Simulation summary

According to DFT (r2SCAN), cubic La3Ag3Sb4 (I-43d, No. 220) (in the La3Au3Sb4 lattice) has a me* of 0.29 m_0.
At the revTPSS level, hexagonal NbRuGe (P-6m2, No. 187) shows a mean density of states in a window of roughly ±0.2 eV centred on EF of 0.496 states/eV per atom and an avg. Fermi velocity vF of 5.719 10⁵ m/s.
According to TM, C15 NbCo2 (Fd-3m, No. 227) (+3% axial strain in the [001] direction) has a volume of 12.5 Å³ per atom. In the lab, unstrained NbCo2 (Fd-3m) shows a volume of 12.95 Å³/atom (diffraction).
At the GFN1-xTB (tight binding) level, Ga3BAs4 (Cm) shows a Voigt–Reuss–Hill shear modulus of 35.57 GPa, an isotropic Young's modulus in the Voigt–Reuss–Hill (VRH) scheme of 91.34 GPa, a Poisson's ratio (Voigt–Reuss–Hill average) of 0.284, an estimated Vickers hardness (empirical correlation) of 5.371 GPa, a vL (polycrystal) of 4.793 km s⁻¹ and an aggregate shear-wave velocity VS of 2.632 km s⁻¹.
At the DFT (r2SCAN) level, trigonal LaRuN2 (P3121, No. 152) (in the LaFeN2 lattice) shows a mean density of states in a window of roughly ±0.4 eV centred on EF of 0.584 states/eV per atom.
According to DFT (r2SCAN), monoclinic LaCrO4 (C2/c, No. 15) has a mean density of states in a window of roughly ±0.4 eV centred on EF of 0.289 states/eV per atom, a degree of spin polarisation around EF of 99.98 % and a largest atomic spin magnetic moment of 0.979 Bohr magnetons.
At the DFT (PBEsol) level, rhombohedral MgO (R3m, No. 160) shows a computed band gap of 3.45 eV. Measurements on MgO (Fm-3m) find a band gap of 7.7 eV (direct, optical).
At the DFT (PBEsol) level, tetragonal GaAsS4 (I-4, No. 82) shows a lowest ω_opt(Γ) (< 0 if imaginary) of 79.32 cm⁻¹, an average ε∞ of 6.439 and a n_avg (long-wavelength limit, mean over directions) of 2.538.